Calculated properties

| Formula | Space group | System | Functional | Atomic volume [A^3/atom] | experiment |
|---|---|---|---|---|---|
| triclinic SrV2P4O14 | P-1 | +0.75% uniaxial strain parallel to [010] | PET-OMat-S+D3(BJ) (machine-learned potential) | 12.5 | - |
| monoclinic InGa2AlO6 | Cm | at 3 GPa | DFT (PBE) | 11.3 | - |
| TaNbC2 | P4/mmm | - | WC | 11.0 | - |
| In4Te2SeS | Fmm2 | at 4 GPa | PET-OMAD-S (machine-learned potential) | 25.0 | - |
| orthorhombic GeBi2Se2Te2 | Imm2 | - | DFT (PBEsol) | 30.3 | - |
| inverse perovskite Ba3PbO | Pm-3m | - | rSCAN | 33.5 | volume 32.54 Å³/atom (diffraction) |
| tetragonal AlSc2N3 | I4/mmm | - | DFT (r2SCAN) | 10.6 | - |
| rhombohedral TiIn3O6 | R3 | - | SevenNet-l3i5 (machine-learned potential) | 12.8 | - |
| tetragonal In2PAs | P-4m2 | - | PET-OMAD-S (machine-learned potential) | 26.8 | - |
| orthorhombic CsKCa2Sb2 | Pmmm | - | DFT-LDA | 42.3 | - |
| tetragonal Al3AsSb2 | P-4m2 | +0.75% uniaxial strain parallel to [001] | DFT (PBE) | 28.0 | - |
| tetragonal RuNiAl2 | P4/mmm | +2% isotropic strain within the (001) plane | PET-OMat-S (machine-learned potential) | 13.2 | - |